crystal & symmetry & case & expt. & method & remark & calculated E_gap [eV] \\
\hline
SnSi4C7 & Amm2 & on the lattice of GeSi4C7 & - & rev-vdW-DF2 & - & 0.00 \\
CsNiO2 & Cmcm, No. 63 & FM & - & SCAN & - & 0.00 \\
ZrIr2Co & P4/mmm, No. 123 & (100) plane strained biaxially by -1.2% & - & hybrid DFT (HSE06) & - & 0.00 \\
Ag5SbO4S & P4/nmm, No. 129 & cell parameters taken from Ag5SbO4Se & - & hybrid DFT (HSE06) & - & 0.99 \\
Sr3MoO6 & C2/m, No. 12 & - & - & hybrid DFT (HSE06) & - & 3.59 \\
Ga4AlInN6 & Cmmm, No. 65 & +0.8% axial strain in the [001] direction & - & evGW0@r2SCAN & - & 1.29 \\
SbGa3N2P2 & P3m1, No. 156 & cell parameters taken from SbAl3N2P2 & - & r2SCAN+D4 & - & 0.00 \\
Ca2AsN3 & Cmc2_1, No. 36 & - & - & TASK & - & 3.95 \\
V4RhPt & F-43m, No. 216 & (001) plane strained biaxially by +2.4% & - & MS-B86bl & - & 0.00 \\
Ta5Al & Cmmm, No. 65 & +1.5% axial strain in the [010] direction & - & DFT (r2SCAN) & - & 0.00 \\
BaGe3O4 & P-62c, No. 190 & - & - & hybrid DFT (HSE06) & - & 3.07 \\
ordered SnSe0.25S0.75 & Pm, No. 6 & (010) plane strained biaxially by -2.4% & SnSe0.25S0.75 (alloy, orthorhombic, Pnma): smallest direct gap = 1.2 eV (film, UV-Vis transmission) & hybrid DFT (HSE06) & - & 0.80 \\
Ga3In4As4Sb3 & R3m, No. 160 & P = 2 GPa & - & hybrid DFT (HSE06) & - & 0.61 \\
C22H12S4 & P-1 & at 1 GPa & - & RS-DDH & - & 2.77 \\
Pb4Sn3S6Se & Cm, No. 8 & ε = +2% along [010], all other strain components zero & - & hybrid DFT (HSE06) & doubtful: a control may not isolate what it is meant to, or may not be quite as described & 0.50 \\
Pt8Ag & I4/mmm & - & - & hybrid DFT (HSE06) & - & 0.00 \\
TiSn2PtSe8 & P2/m, No. 10 & - & - & HSE06+D3 & - & 0.65 \\
titanium diboride & R-3m, No. 166 & - & TiB2 (P6/mmm): band gap = 0 eV (a metal, no gap) & PBEsol+DMFT & - & 0.00 \\
Ca2ZrSnO6 & Pmm2 & on the lattice of Pb2ZrSnO6 & - & r2SCAN+rVV10 & - & 3.64 \\
Ca2HfO4 & I4/mmm, No. 139 & - & - & B3PW91 & - & 5.39 \\
Sc4RuCo2Zn & R-3m, No. 166 & - & - & HSEsol & - & 0.00 \\
Ni3In2Te2 & C2/m, No. 12 & - & - & r2SCAN+rVV10 & - & 0.00 \\
Hf2WS2Se4 & P3m1, No. 156 & - & - & r2SCAN+rVV10 & - & 0.00 \\
Cd3PbS3Se & P4/mmm, No. 123 & - & - & LDA+SOC & - & 0.00 \\